Simulation summary

formula & space group & case & measured & method & remark & result \\
\hline
ScAgCuZn & F-43m & - & - & HSEsol & - & C44 40.58 GPa; ν (Hill average) 0.384; longitudinal sound velocity v$_{l}$ (polycrystalline) 4.325 km/s; transverse elastic wave velocity in the polycrystal 1.879 km/s; Debye temperature from elastic wave velocities 251.5 K \\
ordered RuAl$_{0.5}$Ga$_{0.5}$ & P4/mmm & - & - & PET-OMAD-S (machine-learned potential) & - & transverse elastic wave velocity in the polycrystal 3.177 km/s; Debye temperature from elastic wave velocities 446.8 K \\
ordered Hf$_{0.5}$Zr$_{0.5}$MnFeP$_{2}$ & C222 & - & - & r²SCAN+rVV10 & - & V/N 12.7 Å³ per atom \\
GeRb$_{2}$Se$_{4}$Zn & I-42m & -2% biaxial strain in the (100) plane & - & DFT (PBEsol) & - & static ε$_{r}$ 8.9 \\
wurtzite BAs & P63mc & - & BAs (F-43m): thermal conductivity 1320 W/(m K) (295 K); BAs (zincblende, F-43m): thermal conductivity 1180 W/(m K) (single crystal, 298 K, isotopically pure 11B, highest of many spots, time-domain thermoreflectance), thermal conductivity 11.4 W/(cm K) & DFT (r2SCAN) & - & minimum optical phonon frequency ω$_{min}$ at the Γ point (imaginary modes negative) 138.9 cm-1; lattice thermal conductivity at 300 K, averaged over x, y and z 1069 W/m-K; κ$_{L}$ perpendicular to c at 300 K 1155 W/m-K; lattice thermal conductivity in the c direction at 300 K 898.6 W/m-K; average lattice thermal conductivity of the isotopically pure crystal at 300 K 1234 W/m-K \\
Ga$_{3}$NiPt$_{2}$Ti$_{3}$ & P-62m & - & - & r²SCAN-L & doubtful: it includes the strain energy of another functional's geometry & ΔE$_{f}$ -0.73 eV/atom \\
AsB$_{5}$N$_{2}$P$_{2}$ & Cm & - & - & DFT (PBEsol) & - & V/N 9.4 Å³ per atom \\
GeScZr & P4/nmm & - & - & hybrid DFT (HSE06) & - & V/N 20.9 Å³ per atom \\
ordered Zr$_{2}$CTe$_{0.5}$Se$_{0.5}$ & P-6m2 & - & - & DFT (PBEsol) & - & C33 293.0 GPa; C44 130.8 GPa; ν (Hill average) 0.221; longitudinal sound velocity v$_{l}$ (polycrystalline) 6.385 km/s; transverse elastic wave velocity in the polycrystal 3.821 km/s; Debye temperature from elastic wave velocities 491.6 K \\
Mg$_{2}$NiSc$_{2}$ & Fmmm & - & - & r²SCAN+rVV10 & doubtful: the k-mesh, or the interpolation on it, may be too coarse & V/N 20.1 Å³ per atom \\
AcNa$_{2}$S$_{4}$Y & P2/m & - & - & MS-PBEl & - & reciprocal of the direction-averaged inverse hole effective mass 0.806 mₑ \\
ordered SnS$_{0.25}$Se$_{0.25}$Te$_{0.5}$ & R-3m & - & - & vdW-DF2 & - & minimum optical phonon frequency ω$_{min}$ at the Γ point (imaginary modes negative) -75.22 cm-1 \\
AuInTe2 & P1 & +0.8% biaxial strain in the (001) plane & - & PET-OMAD-S (machine-learned potential) & - & E(ε) − E(0) 0.684 meV atom⁻¹; mean in-plane stress σ$_{∥}$ (positive = tensile) 0.447 GPa \\
IrTa & P4/mmm & +0.5% uniaxial strain along [100] & - & DFT (LDA) & - & mean density of states in a window of roughly ±0.2 eV centred on E$_{F}$ 0.710 states/eV per atom; average band velocity magnitude at E$_{F}$ 6.588 10⁵ m/s; E(ε) − E(0) 0.463 meV atom⁻¹; uniaxial tensile stress (negative in compression) 1.933 GPa \\
YAlIn2N4 & P-42m & - & - & optB86b-vdW & - & reciprocal of the direction-averaged inverse hole effective mass 1.111 mₑ \\
CdNa$_{2}$S$_{3}$SeSn & P1 & - & - & DFT (PBEsol) & - & incompressibility 26 GPa \\
AgAl$_{2}$PdTi$_{2}$ & P-6m2 & - & - & PET-OMAD-S (machine-learned potential) & - & C44 34.47 GPa; ν (Hill average) 0.329; longitudinal sound velocity v$_{l}$ (polycrystalline) 5.480 km/s; transverse elastic wave velocity in the polycrystal 2.765 km/s; Debye temperature from elastic wave velocities 370.4 K \\
ordered ZrS$_{0.5}$SeTe$_{0.5}$ & Cm & -0.5% uniaxial strain along [010] & - & HSE06+D3(BJ) & - & V/N 24.5 Å³ per atom \\
LiPPd & F-43m & on the lattice of CuPdP & - & DFT (PBEsol) & - & intrinsic resistivity at 300 K 14.6 uOhm cm \\
ordered NaLi$_{2}$P$_{0.5}$Sb$_{0.5}$ & Pmm2 & - & - & PET-MAD-S 1.6 (machine-learned potential) & - & V/N 20.4 Å³ per atom \\
AlCo$_{3}$Hf$_{2}$ & R-3m & - & - & TPSS & doubtful: it includes the strain energy of another functional's geometry & ΔE$_{f}$ -0.47 eV/atom \\
α-titanium & - & +1% uniaxial strain along [0001] & - & DFT (PBEsol) & - & mean transverse strain ε$_{trans}$ -0.310 % \\
Ni$_{2}$Ti & Fd-3m & - & - & r²SCAN+rVV10 & - & mean density of states in a window of roughly ±0.2 eV centred on E$_{F}$ 1.151 states/eV per atom \\
AsLaRh$_{2}$Si & I4mm & - & - & DFT (r2SCAN) & - & ρλ product along [001] 13.36 10⁻¹⁶ Ω m² \\